Computed values

HSE06 gives a neutral vacant La site (Va_La) in hexagonal LaScO3 (lanthanum scandate) in P-6m2, No. 187 (45 atoms per supercell) a calculated widest gap near the Fermi level of 2.801 eV, a calculated gap between filled and empty levels of 0.000 eV, a net spin moment of the cell of 3 μB and a largest spin moment on one atom of 0.166 μB. Experiment gives undoped LaScO3 (Pnma) a band gap of 6.0 eV (onset of optical conductivity).

AM05 predicts that orthorhombic Hg1 S1 Se1 Zn1 in P2221, No. 17 has a calculated widest gap near the Fermi level of 0.363 eV and a calculated gap between filled and empty levels of 0.363 eV.

RS-DDH gives monoclinic Cl2 H8 N4 Zn1 in C2/m, No. 12 a calculated widest gap near the Fermi level of 7.843 eV and a calculated gap between filled and empty levels of 7.843 eV.

PBEsol+D3(BJ) gives a neutral vacant H site (Va_H) (site 2 of 2) in monoclinic Br1 Cs5 H4 in C2/m, No. 12 (30 atoms per supercell) a calculated widest gap near the Fermi level of 2.133 eV and a calculated gap between filled and empty levels of 0.066 eV.

DD-r2SCANH predicts that a neutral Mg interstitial in MgCd2S2Se in Cm (36-atom cell) has a calculated widest gap near the Fermi level of 1.351 eV and a calculated gap between filled and empty levels of 1.302 eV.

r2SCAN gives Bi substituting for Hf (Bi_Hf) in trigonal Ba3 Hf2 O9 Zr1 in P-3m1, No. 164 (site fraction 1/6) a calculated widest gap near the Fermi level of 2.041 eV and a calculated gap between filled and empty levels of 0.566 eV.

HSE06 predicts that Te substituting for Sn (Te_Sn) in orthorhombic O7 Sn2 Sr3 in Cmcm, No. 63 (site fraction 1/4) has a calculated widest gap near the Fermi level of 2.244 eV and a calculated gap between filled and empty levels of 2.244 eV.

HSE06 gives Be substituting for Mg (Be_Mg) in cubic magnesium germanide (site fraction 1/32) a calculated widest gap near the Fermi level of 0.502 eV and a calculated gap between filled and empty levels of 0.502 eV. Experimentally, undoped Mg2Ge (Fm-3m) has a band gap of 0.54 eV (polycrystal).